Within r2SCAN+rVV10, tetragonal InAgSe$_{2}$ is found to have a calculated density of 5.73 g/cm3, an energy relative to the most stable decomposition products of -18 meV atom⁻¹ and a cohesive energy (E$_{coh}$) of 3.30 eV per atom. When it is measured, the density is 5.81 g/cm³ (chalcopyrite, X-ray) and the cohesive energy is 3.122 eV per atom (mass spectrometry).

AuIrBa$_{3}$Ra$_{3}$ (space group #146) was studied in r2SCAN meta-GGA, where its calculated density equals 5.58 g/cm3, its energy relative to the most stable decomposition products equals -2 meV atom⁻¹, its cohesive energy (E$_{coh}$) equals 2.96 eV per atom and its D(E$_{F}$) equals 0.36 per eV per atom.

Within r2SCAN+rVV10, InPbBa$_{2}$O$_{6}$ (space group #225) is found to have a transport spin polarisation P$_{t}$ (negative for minority spin) of -92 %, an rms Fermi velocity of 2.34 10⁵ m/s, a lowest Drude plasma frequency in any crystal direction of 2.26 eV, a resistivity scaling figure of merit ρ$_{0}$ × λ of 25.2 10⁻¹⁶ Ω m², a ρλ along the best axis of 25.2 10⁻¹⁶ Ω m² and a resistivity–mean free path product along the least favorable axis of 25.2 10⁻¹⁶ Ω m².

the (100) TaSb$_{3}$O$_{8}$ surface (space group #2) was studied in r2SCAN+rVV10, where its ionisation energy equals 5.2 eV.

Ta$_{7}$MgO$_{12}$ (space group #146) was studied in DFT (PBEsol), where its resistivity scaling figure of merit ρ$_{0}$ × λ equals 60.1 10⁻¹⁶ Ω m², its ρλ along the best axis equals 46.1 10⁻¹⁶ Ω m², its resistivity–mean free path product along the least favorable axis equals 153.6 10⁻¹⁶ Ω m² and its transport spin polarisation P$_{t}$ (negative for minority spin) equals 0.00 %.

MnK$_{2}$F$_{6}$ (space group #186) was studied in r2SCAN+U, where its heat of formation equals -2.9 eV per atom.

Within r2SCAN meta-GGA, W$_{2}$Si$_{3}$O$_{12}$ (space group #198) is found to have a calculated direct gap E$_{g}$^dir of 3.44 eV.

The (111) surface of In2Ge2O7 (space group Fd-3m) was studied in r2SCAN meta-GGA (remark: may be polar), where its surface formation energy equals 1.6 J m⁻².

Within r2SCANh, RhKTe$_{2}$ (space group #166) is found to have a calculated electronic band gap of 1.1 eV.

Ag$_{2}$Te$_{5}$ (space group #166) was studied in r2SCAN meta-GGA, where its transport spin polarisation P$_{t}$ (negative for minority spin) equals 0.00 %, its lowest Drude plasma frequency in any crystal direction equals 5.67 eV, its largest plasma energy ħω_p along any direction equals 6.86 eV, its resistivity scaling figure of merit ρ$_{0}$ × λ equals 11.6 10⁻¹⁶ Ω m², its ρλ along the best axis equals 9.5 10⁻¹⁶ Ω m² and its resistivity–mean free path product along the least favorable axis equals 13.0 10⁻¹⁶ Ω m².

CuAlTeS (space group Cc) was studied in HSE06 hybrid DFT, where its calculated electronic band gap equals 2.5 eV.

Within r2SCAN+rVV10, Si$_{2}$Te$_{3}$ (space group #12) (temperature: 300) is found to have a lattice thermal conductivity along the c axis at room temperature (BTE, r2SCAN) of 0.45 W m⁻¹ K⁻¹.

rutile GeO$_{2}$ (space group #136) was studied in r2SCAN meta-GGA, where its volume equals 9 Å3/atom. Measurements on it find a volume of 9.21 Å³/atom (diffraction).

Within r2SCAN meta-GGA, ScHfZnGa3Al10 (space group P4mm) is found to have a r2SCAN electron-phonon resistivity at room temperature in the lowest-resistivity direction of 15.07 μΩ cm, a resistivity anisotropy ρ$_{max}$/ρ$_{min}$ (r2SCAN) of 2.87, a phonon-limited resistivity at 77 K from the Ziman formula (r2SCAN) of 2.68 μΩ cm, a phonon-limited temperature coefficient of resistivity α (r2SCAN, 300 K) of 0.376 % per K, a Drude relaxation time at room temperature (r2SCAN) of 9.3 fs and an unscreened plasma frequency ω$_{p}$ from the r²SCAN functional of 5.23 eV.

Within r2SCAN meta-GGA, Sc$_{2}$CaBa$_{2}$S$_{6}$ (space group #15) is found to have a magnetic moment per atom of 0.0 μB/atom.

the (012) K$_{2}$SnSi$_{3}$O$_{9}$·H$_{2}$O surface (space group #14) was studied in r2SCAN meta-GGA, where its surface formation energy equals 1.1 J m⁻².

Within r2SCAN meta-GGA, LiAl2VN4 (space group Pmn21) is found to have a calculated electronic band gap of 2.8 eV.

the (100) Hf$_{5}$Ga$_{2}$Sc$_{2}$O$_{16}$ surface (space group #12) was studied in r2SCAN meta-GGA, where its surface formation energy equals 1.1 J m⁻².

the (102) ScLiO$_{2}$ surface (space group #62) was studied in r2SCAN+rVV10, where its surface formation energy equals 1.4 J m⁻².

Within r2SCAN meta-GGA, the (10-1) Y$_{2}$CaS$_{3}$ surface (space group #12) is found to have a work function φ of 2.0 eV.

Within Boltzmann equation in PET-MAD, on a structure that the potential relaxed and DFT didn't, with O's mass set to 32, Y$_{2}$O$_{2}$Te (space group #139) (temperature: 300, grain: 20, mass of: O, mass: 32.0) is found to have a MLIP-BTE ⟨κ$_{l}$⟩ at room temperature with one element assigned a different mass of 11.57 W m⁻¹ K⁻¹, a κ$_{L}$ along the highest-κ$_{L}$ direction with one element's mass modified (BTE, MLIP, 300 K) of 14.89 W m⁻¹ K⁻¹, a lattice thermal conductivity along the least conductive direction at room temperature (BTE, machine-learned potential, atomic mass of one element changed) of 4.93 W m⁻¹ K⁻¹, a ratio of κ$_{ph}$ along the most conductive direction to that along the least conductive at room temperature with one element assigned a different mass (Boltzmann transport, ML force field) of 3.02, an average κ$_{L}$ at room temperature without isotope scattering (MLIP, BTE, one element's mass altered) of 11.76 W m⁻¹ K⁻¹ and a mean relative phonon linewidth at room temperature (BTE, machine-learning potential, one element's mass changed) of 0.98 %.

the (11-20) Zn$_{8}$Cu$_{15}$GeS$_{24}$ surface (space group #156) was studied in r2SCAN meta-GGA, where its work function φ equals 5.8 eV.

WScC$_{2}$ (space group #194) was studied in r2SCAN meta-GGA, where its calculated density equals 9.49 g/cm3, its energy relative to the most stable decomposition products equals 20 meV atom⁻¹, its cohesive energy (E$_{coh}$) equals 7.26 eV per atom and its D(E$_{F}$) equals 0.74 per eV per atom.

Within r2SCAN meta-GGA, Al$_{4}$ZnTiHfMg (space group #25) is found to have a heat of formation of -0.4 eV per atom.